DFT (PBEsol) gives Pb7SSe4Te2 (R-3m) (+0.8% uniaxial strain along [11-20]) an average volume per atom of 29 Å³ per atom.
optPBE-vdW predicts that CuV2 (P-3m1) has an average volume per atom of 13 Å³ per atom.
PET-OMAD-S (machine-learned potential) gives Ge2SnSiP4 (I-4) an average volume per atom of 20 Å³ per atom.
DFT (PBEsol) gives CsCl-type AgLi an average volume per atom of 15 Å³ per atom. Experiment gives it a volume of 15.90 Å³/atom (diffraction).
MACE-MPA-0 (machine-learned potential) gives GaNi2Ru (P4/mmm) an average volume per atom of 12 Å³ per atom.
PET-OMAD-S (machine-learned potential) predicts that Cu4Ge2Se3S3 (Pm) has an average volume per atom of 20 Å³ per atom.
DFT-LDA predicts that CuTaTe5 (Cmcm) has an average volume per atom of 26 Å³ per atom.
PET-MAD-S 1.6 (machine-learned potential) predicts that MoO6Sr3 (C2/m) (-2.25% [010] uniaxial strain) has an average volume per atom of 15 Å³ per atom.
CHGNet 0.3.0 (machine-learned potential) predicts that Rb2RuF6 (P-3m1) has an average volume per atom of 17 Å³ per atom.
r2SCAN meta-GGA predicts that Cu4GeHg2S8Si (Amm2) has an average volume per atom of 20 Å³ per atom.
PET-OMAD-S (machine-learned potential) predicts that TaNbC2 (P-6m2) has an average volume per atom of 11 Å³ per atom.
r2SCAN meta-GGA gives magnesium boron nitride (P4/mmm) (-0.75% isotropic strain within the (100) plane) an average volume per atom of 10 Å³ per atom. In the lab, unstrained Mg3BN3 (P63/mmc) shows a volume of 12.46 Å³/atom (diffraction).
DFT (PBEsol) predicts that PbRu2S6 (P-31m) has an average volume per atom of 18 Å³ per atom.
PET-OMAD-S (machine-learned potential) predicts that CdHgMgS4Zn (Cm) has an average volume per atom of 23 Å³ per atom.
r2SCAN meta-GGA gives BaK2GeSSe3 (P1) an average volume per atom of 30 Å³ per atom.
DFT (PBEsol) predicts that Co3Ta (P63/mmc) has an average volume per atom of 12 Å³ per atom. When Co3Ta (Pm-3m) is measured, the volume is 12.36 Å³/atom (diffraction).
DFT (PBEsol) gives HfNbO6Pb2 (I4mm) an average volume per atom of 14 Å³ per atom.
r2SCAN meta-GGA predicts that TiAl3-type Pt3V (-3% [001] uniaxial strain) has an average volume per atom of 15 Å³ per atom. In experiments on unstrained Pt3V (I4/mmm), the volume is 14.36 Å³/atom (diffraction).
optB88-vdW gives rhombohedral antimony (R-3m) an average volume per atom of 33 Å³ per atom. In experiments on it, the volume is 30.21 Å³/atom (299 K, diffraction).
r2SCAN meta-GGA gives AlAsIn5P5 (P3m1) an average volume per atom of 25 Å³ per atom.
PET-OMat-S (machine-learned potential) predicts that FeAuPdMn (I-4m2) has an average volume per atom of 15 Å³ per atom.
MACE-MPA-0 (machine-learned potential) gives Al4InP2Sb3 (Imm2) an average volume per atom of 27 Å³ per atom.
r2SCAN meta-GGA predicts that Ga3IrTi2 (R-3m) has an average volume per atom of 15 Å³ per atom.
EAM (force field) gives Ti5Al3 (I4/mcm) an average volume per atom of 18 Å³ per atom.